Computed values

According to r²SCAN, Mg₂SrWO₆ (C2/m, no. 12) has a mean distance from the Mg site to its 5 nearest neighbours of 2.026 Å.
According to r²SCAN, KHBr₂ (R-3m, no. 166) (in the KHCl₂ lattice) (remark: without LO-TO splitting) has a highest zone-center phonon of 1085 cm⁻¹.
At the optB88-vdW level, Mg₃Sn₃S₂Se₄ (P-3m1, no. 164) shows a density of states within about 0.4 eV of the Fermi level of 0.107 states/eV per atom.
According to r²SCAN, Al2PAs (C2/m) has a lowest optical phonon at the zone centre (negative if imaginary) of 70.29 cm⁻¹, a mean lattice thermal conductivity at 300 K of 33.85 W/(m K) and a mean lattice thermal conductivity at 300 K with a single isotope of each element of 33.85 W/(m K).
At the HSE level, Cd₃ZnS₂Se₂ (R3m, no. 160) shows a lowest optical phonon at the zone centre (negative if imaginary) of 31.29 cm⁻¹.
At the r²SCAN level, Zn₃HgW₂O₈ (P1, no. 1) (uniaxially strained by +2.4% along [001]) shows a longest distance from Hg to its first shell of neighbours of 2.430 Å and a mean transverse strain of -0.568 %.
At the r²SCAN level, AgAu₂Cu₅ (Cmmm, no. 65) shows a density of 12.36 g/cm³, a mean distance to the nearest neighbour of 2.640 Å, a lattice constant a of 7.463 Å, a lattice constant b of 7.733 Å, a lattice constant c of 3.814 Å and a mean distance from Au to its 12 nearest neighbours of 2.691 Å.
According to GGA-PBEsol, ordered TiCd₀.₇₅Hg₀.₂₅ (I4/mmm, no. 139) (remark: without LO-TO splitting) has a highest zone-center phonon of 225 cm⁻¹.
At the r²SCAN level, TiPdGe (P-6m2, no. 187) shows a resistivity from phonons at 300 K (in the basal plane) of 41.21 μΩ cm, a resistivity from phonons at 300 K (along c) of 14.18 μΩ cm, an electron-phonon coupling constant λ of 0.260 and an electrons' mean free path at 300 K of 7.846 nm.
At the r2SCAN+D3(BJ)-ATM level, SnGeSiO₆ (P312, no. 149) (remark: without LO-TO splitting) shows a highest zone-center phonon of 791 cm⁻¹.
Measurements on Li3Sb (P63/mmc) find a volume of 19.88 Å³/atom (diffraction). According to PET-OMAD-S (machine-learned potential), hexagonal Li3Sb (P63/mmc) has a volume of 19 Å³ per atom.
At the mBEEF level, SrPbMg₂O₂S₂ (P3m1, no. 156) (remark: doubtful: it includes the strain energy of another functional's geometry) shows a formation energy of -2.0 eV per atom.